- GaAl3N4 in P3m1, at 15 GPa: PET-OMat-S (machine-learned potential) cell volume per atom 10.2 A^3/atom
- CdSiP2 in I-42d, +1.2% uniaxial strain along [110]: RS-DDH theoretical bandgap 1.86 eV; vs experiment: unstrained CdSiP2 (chalcopyrite, I-42d): band gap 2.2 eV (0 K)
- CsRb₂InBr₄ in P2/m, +2.4% uniaxial strain along [010]: r²SCAN+rVV10 theoretical direct band gap 3.527 eV
- C11b HfPd₂: N12 formation energy from the elements -0.78 eV atom⁻¹
- Li₂ZnPbO₄ in I-42m: DFT-PBEsol bulk modulus B0 76 GPa
- IrPtCu in P4/nmm: DFT (r2SCAN) (remark: without LO-TO splitting) top zone-centre optical mode 237 cm-1
- MgAg₂TiS₄ in I-4: DFT-PBEsol C13 59.53 GPa, C33 75.28 GPa, C44 14.22 GPa, Voigt-Reuss-Hill Poisson ratio ν_VRH 0.413, aggregate compressional wave velocity VP 4.542 km/s, shear sound speed (polycrystalline) 1.746 km/s
- hexagonal VB₂, +1.5% shear strain between [0001] and [1-100]: DFT-PBEsol electronic DOS in a window of about ±0.2 eV centered on the Fermi energy 0.396 states/eV per atom, Fermi velocity averaged over the Fermi surface 5.006 10⁵ m/s, E(ε) − E(0) 1.300 meV atom⁻¹, shear component of the stress tensor 3.633 GPa
- NaTlFe₂Te₄ in C2: DFT (r2SCAN) (remark: doubtful: it relaxed to a cell whose proportions differ from the given one's by over 8%) formation energy from the elements -0.34 eV atom⁻¹
- In₂GaAl₂N₅ in I-4m2: evGW@r²SCAN theoretical bandgap 2.21 eV
- BaPdGe₃ in I4mm: hybrid DFT (HSE06) electronic DOS in a window of about ±0.2 eV centered on the Fermi energy 0.324 states/eV per atom
- Mg₂OS in Pmmn, +1.6% biaxial strain in the (001) plane: DFT-PBEsol E(ε) − E(0) 3.905 meV atom⁻¹, mean in-plane stress σ∥ (positive = tensile) 3.037 GPa
- Ga₂S₃ in Imm2: DFT-PBEsol cell volume per atom 21.2 A^3/atom; vs experiment: Ga2S3 (Cc): volume 21.34 Å³/atom (294 K, diffraction)
- LaAuSb in P6₃mc: DFT-PBEsol ρλ along the c-axis 12.59 10⁻¹⁶ Ω m², Voigt-Reuss-Hill Poisson ratio ν_VRH 0.301, aggregate compressional wave velocity VP 3.560 km/s, shear sound speed (polycrystalline) 1.900 km/s, Debye temperature derived from elastic moduli 212.7 K
- Pb₃Si₅ in R3m: MACE-MPA-0 (machine-learned potential) C44 19.99 GPa, Voigt-Reuss-Hill Poisson ratio ν_VRH 0.342, aggregate compressional wave velocity VP 3.919 km/s, shear sound speed (polycrystalline) 1.920 km/s, Debye temperature derived from elastic moduli 211.9 K
- SnGe₆Si in I-4, +3% biaxial strain in the (001) plane: SevenNet-0 (machine-learned potential) E(ε) − E(0) 7.181 meV atom⁻¹, mean in-plane stress σ∥ (positive = tensile) 1.556 GPa
- ZrNi₂In in Fm-3m, on the lattice of TiNi2In: DFT-PBEsol electronic DOS in a window of about ±0.2 eV centered on the Fermi energy 0.750 states/eV per atom, Fermi velocity averaged over the Fermi surface 3.464 10⁵ m/s, largest single-site spin moment (m_max) 0.000 Bohr magnetons
- Al₃BN₄ in P-43m, +1% biaxial strain in the (110) plane, other dimensions held: r²SCAN+D4 εs 10.0
- Ti3S3Se2Te in R3, +3.6% uniaxial strain along [0001], other dimensions held: rVV10 electronic DOS in a window of about ±0.2 eV centered on the Fermi energy 0.370 states/eV per atom, E(ε) − E(0) 3.212 meV atom⁻¹, axial stress under uniaxial loading (tensile positive) 1.161 GPa
- MgHg₃STe₃ in Amm2: PET-OMat-S (machine-learned potential) Hill shear modulus 12.60 GPa, Young's modulus (Voigt–Reuss–Hill average) 33.85 GPa, Voigt-Reuss-Hill Poisson ratio ν_VRH 0.343, aggregate compressional wave velocity VP 2.870 km/s, shear sound speed (polycrystalline) 1.401 km/s, Debye temperature derived from elastic moduli 145.1 K
- NaNCO in R3m: DFT-PBEsol cell volume per atom 14.3 A^3/atom; vs experiment: volume 13.93 Å³/atom (diffraction)
- CsRbSn2O3 in R-3m, at 6 GPa: DFT (r2SCAN) (remark: doubtful) average high-frequency dielectric constant 5.135, orientationally averaged refractive index in the long-wavelength limit 2.266
- SrYScTe₄ in P2/m, +1.6% biaxial strain in the (001) plane: DFT-PBEsol (remark: without LO-TO splitting) top zone-centre optical mode 215 cm-1
- YZnAsO in R-3m: BLYP cell volume per atom 18.6 A^3/atom
- SnPtS2Se2 in C2/m, -1.6% uniaxial strain along [001]: PBE0 theoretical direct band gap 2.420 eV
- scheelite-type BaWO4 in I41/a, -3% biaxial strain in the (001) plane: GW (G0W0 from HSE06) theoretical bandgap 7.54 eV
- Sr₂Ca₂AsS₂Cl in Imm2: DFT-PBEsol (remark: doubtful) εs 14.3
- TiRh₂Cu in P4/mmm: DFT-PBEsol electron-phonon resistivity at 300 K 30.5 micro-ohm cm
- B19 TiAu in Pmma, +1.5% biaxial strain in the (001) plane, other dimensions held: r²SCAN+SOC largest single-site spin moment (m_max) 0.913 Bohr magnetons, maximum absolute local orbital moment 0.004 Bohr magnetons; vs experiment: unstrained TiAu (orthorhombic Pmma): ordered moment 0.15 μB (for Ti, neutron diffraction)
- CuCdVO₄ in Cmcm: DFT (r2SCAN) (remark: doubtful) average high-frequency dielectric constant 5.833, orientationally averaged refractive index in the long-wavelength limit 2.415
- NbWSiC3 in P3m1: HISS+SOC theoretical bandgap 0.00 eV
- Nb₃Rh in Pm-3n, -1% uniaxial strain along [110]: DFT (r2SCAN) cell volume per atom 17.0 A^3/atom; vs experiment: unstrained Nb3Rh (Pm-3n): volume 16.73 Å³/atom (diffraction)